DFT results

Within r2SCANh, Ca2 Cd1 O6 Se1 in #225 is found to have a computed min. direct gap of 2.379 eV. Within HSE06 hybrid DFT, Al1 Cu1 Te2 in #122 (ε_biax = +3% in the (001) plane) is found to have a computed min. direct gap of 2.029 eV, a hole conductivity effective mass (directional harmonic mean) of 0.312 m_0, a strain energy per atom of 9.608 meV per atom and an average in-plane normal stress (+ tensile, − compressive) of 1.756 GPa. In the lab, unstrained Al1 Cu1 Te2 (I-42d) shows a band gap of 2.06 eV. TlNO2 in P3121 (-1.2% biaxial strain in the (0001) plane) was studied in HSE06 hybrid DFT, where its computed min. direct gap equals 3.189 eV, its strain energy per atom equals 0.803 meV per atom and its average in-plane normal stress (+ tensile, − compressive) equals -0.418 GPa. Within PBE0, C1 F4 in #36 is found to have a computed min. direct gap of 12.49 eV. Within AM05, Ag1 In2 Li1 Se4 in #82 (ε_biax = +2% in the (100) plane) is found to have a computed min. direct gap of 0.874 eV. Within CAM-B3LYP, In3 Ru1 in #136 is found to have a computed min. direct gap of 3.371 eV. Within PBEsol+D3(BJ), SiO2 in P6322 (-3% uniaxial strain along [1-100]) (remark: doubtful: the cells may differ in a second way, such as a distortion that only some of them made, so their differences needn't come from the stated change) is found to have a computed min. direct gap of 5.734 eV. Measurements on unstrained SiO2 (P42/mnm) find an optical gap of 8.75 eV (single crystal, 290 K, optical absorption threshold). Ca4 O10 Sn3 in #139 was studied in AM05, where its computed min. direct gap equals 2.405 eV. Within HSE06 hybrid DFT, Cd3Be5Te8 in R3m is found to have a computed min. direct gap of 2.008 eV. Within r2SCAN+D4, C4H6N2Te3 in P21/c is found to have a computed min. direct gap of 1.806 eV. Within r2SCAN meta-GGA, As1 F4 K1 in #31 is found to have a computed min. direct gap of 5.403 eV. Within r2SCAN+D3(BJ), O2 S1 in #41 (uniaxial ε_[010] = +2%, ε⊥ = 0) is found to have a computed min. direct gap of 3.610 eV. Within DD-r2SCANH, B2Cl3I3 in P-6 (at 1 GPa) is found to have a computed min. direct gap of 4.988 eV. C10H8Br2Cl2N2Pd in #2 (under an applied pressure of 0.5 GPa) was studied in HSE06+D3(BJ), where its computed min. direct gap equals 4.199 eV. Within GW (G₀W₀@r2SCAN), C10H4Cl2N2S in #2 (under an applied pressure of 3 GPa) is found to have a computed min. direct gap of 2.883 eV. Al3 Ga1 In1 Sb5 in #8 was studied in HSE06 hybrid DFT, where its computed min. direct gap equals 1.363 eV. C1 Cd1 F1 O3 Rb1 in #187 (in the KCdCO3F lattice) was studied in HSE06@PBE, where its computed min. direct gap equals 3.746 eV. In experiments on unstrained C1 Cd1 F1 O3 Rb1 (P-6m2), the optical gap is 5.05 eV (powder, diffuse reflectance). Cd1 S3 Zn2 in #156 was studied in AM05, where its computed min. direct gap equals 1.502 eV. anorpiment (As2S3) in P-1 was studied in HSE06+D3(BJ), where its computed min. direct gap equals 2.924 eV, its hole conductivity effective mass (directional harmonic mean) equals 1.263 m_0 and its median energy of optical excitations equals 6.103 eV. In experiments on As2S3 (phase not stated), the smallest direct gap is 2.8 eV (single crystal, absorption). Within HSE06 hybrid DFT, Cd3PbS2Te2 in R3m is found to have a computed min. direct gap of 1.093 eV and a hole conductivity effective mass (directional harmonic mean) of 0.357 m_0. C12H8N2O4 in #2 (under an applied pressure of 4 GPa) was studied in HSEsol, where its computed min. direct gap equals 3.380 eV. Within DFT (PBEsol), Hg2 Se3 Te2 Zn3 in #8 (remark: doubtful: the gap is so narrow that the bands may be crossed or inverted) is found to have a computed min. direct gap of 0.020 eV. Au3 P1 S2 Te2 in #7 was studied in PBE0, where its computed min. direct gap equals 1.774 eV. Within HSE06 hybrid DFT, C2 O4 Pb1 in #15 (in the SnC2O4 lattice) is found to have a computed min. direct gap of 4.394 eV. BaCrO4 in I41/a (-0.5% uniaxial strain along [100]) was studied in HSE06 hybrid DFT, where its computed min. direct gap equals 3.967 eV. Measurements on unstrained BaCrO4 (Pnma) find a band gap of 2.6 eV. Within HSE06 hybrid DFT, Cu1 Hf1 Li1 S4 Zn1 in #16 is found to have a computed min. direct gap of 2.686 eV and a hole conductivity effective mass (directional harmonic mean) of 1.364 m_0. Ag1 As1 K2 S3 Se1 in #8 was studied in r2SCAN meta-GGA, where its computed min. direct gap equals 1.339 eV. Within r2SCAN meta-GGA, CdPbO3 in R-3 (on the lattice of CdSnO3) is found to have a computed min. direct gap of 0.509 eV. Within DFT-LDA, PbZnSSe in P63mc is found to have a computed min. direct gap of 0.789 eV. Ag1 Cu1 Rb2 Te2 in #187 (in the K2AgCuTe2 lattice) was studied in HSE06 hybrid DFT, where its computed min. direct gap equals 1.451 eV and its hole conductivity effective mass (directional harmonic mean) equals 0.231 m_0. F1 S1 Sc1 in #59 was studied in DSH, where its computed min. direct gap equals 4.376 eV. Within HSE06 hybrid DFT, O8 Sr3 V2 in #12 (in the Ca3V2O8 lattice) is found to have a computed min. direct gap of 5.528 eV. As measured, unstrained O8 Sr3 V2 (R-3m) has a band gap of 3.45 eV (powder, 295 K, UV-visible diffuse reflectance).